Mn2CoAl (F-43m) (+4.5% shear strain between [110] and [001]) was studied in hybrid DFT (HSE06) (remark: doubtful: the run may have ended in a false, metastable or unconverged electronic or spin state), where its net magnetic moment equals 2.1 μB per atom. In experiments on unstrained Mn2CoAl (F-43m), the saturation moment per atom is 0.515 μB (polycrystal, 5 K, SQUID VSM magnetisation).
NbPd2 (I4/mmm) was studied in DFT (PBEsol), where its formation energy equals -0.4 eV per atom.
B$_{3}$P$_{2}$Sb (Imm2) was studied in DFT (r2SCAN) (remark: doubtful), where its static dielectric constant equals 10.
CdLaPt2Al2 (P-3m1) was studied in hybrid DFT (HSE06), where its volume equals 20 Å³ per atom.
ScPd2ZnGa2 (P-3m1) was studied in PET-OMat-S (machine-learned potential), where its elastic constant C11 equals 172.5 GPa, its elastic constant C12 equals 104.9 GPa, its elastic constant C13 equals 67.11 GPa, its elastic constant C33 equals 117.6 GPa and its elastic constant C44 equals 2.95 GPa.
GaAl2As3 (I-4m2) (+1% uniaxial strain along [001]) was studied in DFT (PBEsol), where its volume equals 23 Å³ per atom.
BaReN3 (Cmcm) was studied in DFT-LDA (remark: doubtful: it includes the strain energy of another functional's geometry), where its formation energy equals -0.7 eV per atom.
ZnLiLa$_{2}$Si$_{2}$ (P-6m2) was studied in PET-OMAD-S (machine-learned potential), where its shear modulus (Hill average) equals 37.14 GPa, its Young's modulus (Hill average) equals 93.59 GPa, its elastic constant C11 equals 124.6 GPa, its elastic constant C12 equals 37.19 GPa, its elastic constant C13 equals 47.34 GPa and its elastic constant C33 equals 80.31 GPa.
Within hybrid DFT (HSE06), Cd$_{2}$Hg$_{2}$SnS$_{5}$ (Imm2) is found to have a volume of 27 Å³ per atom.
Within DFT (PBEsol), Sc3Bi2S (Immm) is found to have a density of states within about 0.2 eV of the Fermi level of 0.453 states/eV per atom, a shear modulus (Hill average) of 38.72 GPa, a Young's modulus (Hill average) of 99.00 GPa, a Poisson's ratio (Hill average) of 0.278, a longitudinal speed of sound in a polycrystal of 4.235 km/s and a transverse speed of sound in a polycrystal of 2.348 km/s.
In$_{3}$Fe$_{2}$ (P-3m1) was studied in PBEsol+SOC, where its theoretical band gap equals 0.0 eV.
VTiZr$_{2}$N$_{4}$ (P3m1) was studied in DFT (r2SCAN), where its density equals 6.638 g/cm³, its mean distance to the nearest neighbour equals 2.173 Å, its lattice constant a equals 3.022 Å, its lattice constant c equals 10.67 Å and its mean distance from the V site to its 6 nearest neighbours equals 2.129 Å.